According to DFT-HSE06, Zn6S2Te3Se (Cm) has a formation energy of -0.7 eV per atom.

At the DFT-HSE06 level, monoclinic LaBS₃ (C2/m) shows a computed band gap of 2.9 eV. Measurements on LaBS3 (Pna21) find a band gap of 2.9 eV (powder, diffuse reflectance).